## Ra2TeSe2 in I4/mmm
r2SCAN+rVV10 results
cell volume per atom: 36.4 Å³ per atom

## MgNbIr2 in I4/mmm
r²SCAN results
cell volume per atom: 15.4 Å³ per atom

## Na2Sr7Al6F34 in C2/m, No. 12
r²SCAN results
cell volume per atom: 12.6 Å³ per atom
measured: volume = 12.63 Å³/atom (diffraction)

## Rb6AuI5 in C2/m, No. 12
r2SCAN+rVV10 results
cell volume per atom: 47.3 Å³ per atom

## RbV2TeO8 in P-3, No. 147
r²SCAN results
cell volume per atom: 16.3 Å³ per atom

## Sc6RuZn3 in P21/m, No. 11
r²SCAN results
cell volume per atom: 19.2 Å³ per atom

## Pd2Au8In in C2/m, No. 12
r²SCAN results
cell volume per atom: 17.3 Å³ per atom

## Ba2NiTe2F2 in P-4m2, No. 115
r²SCAN results
cell volume per atom: 25.0 Å³ per atom

## K2AgAlH6 in I4/mmm, No. 139
r²SCAN results
cell volume per atom: 12.6 Å³ per atom

## CsPbTbCl6 in P312
r2SCAN+rVV10 results
cell volume per atom: 36.6 Å³ per atom

## KYSnBr6 in P-31c, No. 163
r2SCAN+rVV10 results
cell volume per atom: 36.1 Å³ per atom

## AgCuAlF6 in P-31c, No. 163
r²SCAN results
cell volume per atom: 13.1 Å³ per atom

## ordered Ba0.2Sr0.5Ca0.3 in C2/m, No. 12
r²SCAN results
cell volume per atom: 55.2 Å³ per atom

## Gd2S3-type Sc2O3 in Pnma, No. 62
r²SCAN results
cell volume per atom: 10.3 Å³ per atom
measured: Sc2O3 (Ia-3): volume = 11.96 Å³/atom (diffraction)

## Pu2O(PO4)2 in Cmce, No. 64
r²SCAN results
cell volume per atom: 15.4 Å³ per atom

## KLiSnCl6 in P-31c, No. 163
r2SCAN+rVV10 results
cell volume per atom: 27.1 Å³ per atom

## Sc10C3Sb4 in I4/mmm, No. 139
r²SCAN results
cell volume per atom: 19.4 Å³ per atom

## Ni8RhS8 in Fm-3m, No. 225
r²SCAN results
cell volume per atom: 14.7 Å³ per atom

## Ta10Ga6B in P-31m, No. 162
r²SCAN results
cell volume per atom: 15.9 Å³ per atom

## La12Co5Pt in C2/m, No. 12
r2SCAN+rVV10 results
cell volume per atom: 30.5 Å³ per atom

## Cs3NaAg2F9 in P-3m1
r²SCAN results
cell volume per atom: 17.2 Å³ per atom

## FeCo5Ge3 in P63/mcm, No. 193
r²SCAN results
cell volume per atom: 11.6 Å³ per atom

## AgIrF5 in C2/c, No. 15
r²SCAN results
cell volume per atom: 15.0 Å³ per atom

## post-aragonite SrCO3 in Pmmn
r²SCAN results
cell volume per atom: 11.6 Å³ per atom
measured: SrCO3 (Pnma): volume = 12.84 Å³/atom (diffraction)

## Pd2CuAg6 in C2/m, No. 12
r²SCAN results
cell volume per atom: 16.1 Å³ per atom

## L21 Ru2VGe
r²SCAN results
cell volume per atom: 13.4 Å³ per atom

## TaNbVW in F-43m
r²SCAN results
cell volume per atom: 16.6 Å³ per atom

## ordered BaTe0.2Se0.8 in Immm, No. 71
r2SCAN+rVV10 results
cell volume per atom: 37.5 Å³ per atom

## Cs2HI in R-3m, No. 166
r2SCAN+rVV10 results
cell volume per atom: 42.9 Å³ per atom

## Rh5Cu5B2 in F-43m, No. 216
r²SCAN results
cell volume per atom: 11.7 Å³ per atom

## Ca2GaSn4 in I4/mmm, No. 139
r²SCAN results
cell volume per atom: 27.6 Å³ per atom

## Li3MnTi2S6 in C2/m, No. 12
r²SCAN results
cell volume per atom: 16.6 Å³ per atom